DFT results

Formula  Symmetry  Case  measured  Theory  Remark  Result
CaSi2  P4332  -  CaSi2 (R-3m): formation enthalpy = -151 kJ/mol  MACE-MPA-0 (machine-learned potential)  -  formation energy -0.33 eV per atom
Rb2PdAsP  P21/m  +1.2% biaxial strain in the (001) plane  -  r2SCAN  -  minimum optical phonon frequency ω_min at the Γ point (imaginary modes negative) 42.02 cm-1; relative permittivity ε_r (electronic contribution, averaged over directions) 6.506; long-wavelength refractive index n_∞ averaged over polarisation directions 2.551
V3PtB4  Pmmm  -  -  r2SCAN  -  electronic DOS in a window of about ±0.2 eV centered on the Fermi energy 0.750 states/eV per atom
ordered Mg₀.₂Zn₀.₈S  I4̄  -  -  PBEsol  -  second-order elastic constant C13 62.00 GPa; second-order elastic constant C33 98.26 GPa; second-order elastic constant C44 41.89 GPa; Poisson's ratio (Voigt–Reuss–Hill average) 0.322; longitudinal acoustic velocity (polycrystalline average) 5.520 km s⁻¹; transverse acoustic velocity v_T in polycrystalline form 2.826 km s⁻¹
TeO2  C2  -  TeO2 (P41212): volume = 14.66 Å³/atom (diffraction)  optPBE-vdW  -  atomic volume 16.1 Å³/atom
MgY2Sc  P4/mmm  -  -  PET-MAD-S 1.6 (machine-learned potential)  -  polycrystalline shear modulus in the Voigt-Reuss-Hill approximation 14.33 GPa; polycrystalline Young's modulus (Hill) 38.29 GPa; second-order elastic constant C11 60.72 GPa; second-order elastic constant C12 22.45 GPa; second-order elastic constant C13 38.16 GPa; second-order elastic constant C33 38.11 GPa
TiSn₃S₈  P2/m  -  -  rVV10  -  atomic volume 22.7 Å³/atom
Mg5Ag3  Cmmm  -  -  TM  doubtful: it includes the strain energy of another functional's geometry  formation energy -0.12 eV per atom
InMoO₄F  C2/m  uniaxial strain ∥ [001]: +3%  -  r2SCAN+rVV10  doubtful: it relaxed to a cell whose proportions differ from the given one's by over 8%  calculated direct gap E_g,dir 4.456 eV
NaGaIn₂Cl₆  R3̄  -  -  HSE06  -  B_0 17 GPa
In₂Al₂P₃Sb  R3m  under biaxial strain of +2% in the (112̄0) plane, other dimensions fixed  -  HSE06  without LO-TO splitting  top zone-centre optical mode 421 cm-1
CdBeZn₂S₄  P3m1  strained +2.25% in shear between [11̄00] and [0001]  -  HSE06+BSE  -  refractive index at 589 nm including excitonic effects 2.550
Mg₃ZnGe₂O₈  Cm  -  -  PBEsol  -  frequency of the highest optical mode at Γ in the computed cell 717.4 cm-1
stannite-type Ag₂ZnGeS₄  -  -  band gap = 2.5 eV (tetragonal)  r2SCAN50  -  calculated VBM–CBM gap 4.53 eV
CsBeAs  P-6m2  -  -  PBEsol  without LO-TO splitting  top zone-centre optical mode 523 cm-1
PdNiGe  P4/nmm  uniaxial strain ∥ [110]: +1%  -  r2SCAN  -  atomic volume 13.6 Å³/atom
PdSiS₃  C2/m  -  -  rVV10  -  atomic volume 21.2 Å³/atom
MgGa₂SeS₂Te  P1  -  -  PET-OMat-S (machine-learned potential)  -  transverse acoustic velocity v_T in polycrystalline form 2.206 km s⁻¹; Debye temperature from elastic wave velocities 245.5 K
Cd₂Hg₂ZnS₅  R3m  -  -  PBEsol  -  minimum optical phonon frequency ω_min at the Γ point (imaginary modes negative) 21.57 cm-1; mean κ_lat (T = 300 K) 1.751 W/m-K; phonon thermal conductivity perpendicular to the c-axis at 300 K 2.122 W/m-K; Tr(κ_L)/3 at 300 K with zero isotopic mass variance 1.775 W/m-K
Sn2S  P63/mmc  -  -  r2SCAN  -  electronic DOS in a window of about ±0.2 eV centered on the Fermi energy 0.378 states/eV per atom
Cd₃Sn₃S₂Se₄  P3̄m1  -  -  PBEsol  -  formation energy -0.47 eV per atom
Cd₄SnSiO₈  P2/m  -  -  SevenNet-0 (machine-learned potential)  -  atomic volume 12.3 Å³/atom
Cu₃SeS  R3  -  -  r2SCAN+SOC  -  atomic volume 15.9 Å³/atom
Ni₃PdIn₈  Pm3̄m  -  -  HSE06  doubtful  electronic DOS in a window of about ±0.4 eV centered on the Fermi energy 0.312 states/eV per atom
InGaBi2  Pmm2  -  -  PBEsol  -  B_0 49 GPa
BaCaGeBi  Pmmm  -  -  r2SCAN  without LO-TO splitting  top zone-centre optical mode 155 cm-1
Sr₃InO  Pm3̄m  -  -  PBEsol  -  minimum optical phonon frequency ω_min at the Γ point (imaginary modes negative) 84.26 cm-1
In₂AlN₃  P3m1  uniaxial strain ∥ [0001]: -1.5%  -  N12  -  strain energy E_s 2.729 meV/atom; axial stress under uniaxial loading (tensile positive) -4.156 GPa
MnFeAl  P4/nmm  -  -  PBEsol  without LO-TO splitting  top zone-centre optical mode 360 cm-1
Ba₂Au₃Ge  Pmm2  -  -  HSE06  -  atomic volume 28.3 Å³/atom
HgGaI₄  P1̄  -  -  rVV10  -  formation energy -0.72 eV per atom
CB₄Cl₆O  R3m  -  volume = 22.69 Å³/atom (292 K, diffraction)  r2SCAN+D3(BJ)-ATM  -  atomic volume 21.5 Å³/atom